Computed values

* AgAl3Au2In [Amm2]: HSEsol density of electronic states g(E) within roughly 0.4 eV on either side of the Fermi level 0.323 states/eV per atom
* Hf2PdP [Cmcm]: r²SCAN density of electronic states g(E) within roughly 0.2 eV on either side of the Fermi level 0.577 states/eV per atom
* ZnInF6 [R-3]: MGGAC calculated bandgap 0.00 eV
* Al5RhZr [P4/mmm]: SevenNet-l3i5 (machine-learned potential) frequency of the lowest Γ-point optical mode (negative values denote imaginary frequencies) 98.26 cm⁻¹
* ordered In0.375Ga0.625As [R3m], R3m atomic arrangement with 12% mixed pairs: r²SCAN ΔE relative to the R3m ordered structure (38% unlike pairs) -1.130 meV per atom
* NbVIr10 [C2/m]: r²SCAN bulk modulus B_0 348 GPa
* ordered Li3Ba2Ta0.5Nb0.5N4 [C2]: r²SCAN volume per atom 15.4 Å³/atom
* Pb4S6SeSn3 [Cm], at 4 GPa: r²SCAN volume per atom 24.6 Å³/atom
* carbon dioxide (CO2) [Pnma], at 0.5 GPa: HSE06+D3 cell parameter a 8.991 Å, lattice constant b 5.185 Å, c 3.715 Å, volumetric mass density 1.688 g/cm3, mean nearest-neighbour (NN) spacing 1.162 Å, shortest C nearest-neighbour distance 1.162 Å; vs experiment: CO2 (solid, Pa-3) at ambient pressure: density 1.56 g/cm³ (solid)
* AuCuGe2Sr [I-4m2]: GGA-PBEsol heat of formation -0.47 eV per atom
* Ti6CoGa2 [P-62m]: r²SCAN+rVV10 volume per atom 15.7 Å³/atom
* Cd4PbS3Se2 [I4mm]: WC (remark: doubtful: it includes the strain energy of another functional's geometry) heat of formation -0.53 eV per atom
* Fe5Si [P4/mmm]: PET-OMat-S (machine-learned potential) heat of formation -0.15 eV per atom
* C3CsMnN3 [Fm-3m]: MN15-L density of electronic states g(E) within roughly 0.4 eV on either side of the Fermi level 0.212 states/eV per atom, spin polarization near E_F -100 %, maximum atom-resolved spin moment 1.784 μ_B
* indium(III) sulfide (In2S3) [Cm]: HSE calculated bandgap 1.92 eV; vs experiment: In2S3 (beta, tetragonal, I41/amd): band gap 2.0 eV (single crystal, optical absorption)
* AlBr6Sb [C2/m]: PET-OMat-S+D3(BJ) (machine-learned potential) (remark: without LO-TO splitting) highest optical phonon frequency at Γ 445 cm⁻¹
* ordered Na0.5Li0.5ScS2 [P3m1], at 16 GPa: evGW0@r²SCAN calculated direct gap E_g,dir 3.917 eV
* LaPd4Al [Cmmm]: r²SCAN volume per atom 18.2 Å³/atom
* AuRuTa4 [P4/mmm]: PET-OMat-S (machine-learned potential) (remark: doubtful: it relaxed to a cell whose proportions differ from the given one's by over 8%) volume per atom 17.6 Å³/atom
* Ge10SiC [Cm]: r²SCAN heat of formation 0.22 eV per atom
* MgAl2Se4 [I-4]: r²SCAN0 calculated bandgap 4.81 eV
* ε-Ti2N [P42/mnm], -4.5% uniaxial strain along [001], other dimensions held: r²SCAN mean nearest-neighbour (NN) spacing 2.027 Å, shortest N nearest-neighbour distance 2.027 Å, distance from nitrogen to the furthest atom in its first coordination sphere 2.067 Å
* AuBiTe [C2/c]: HSE volume per atom 29.5 Å³/atom
* Al2MoTi3 [P-3m1], uniaxial strain ∥ [0001]: +1.5%, transverse dimensions constant: GGA-PBEsol (remark: doubtful: the average over energy may be far from the value at the Fermi level itself, and can even change the other way) density of electronic states g(E) within roughly 0.2 eV on either side of the Fermi level 0.463 states/eV per atom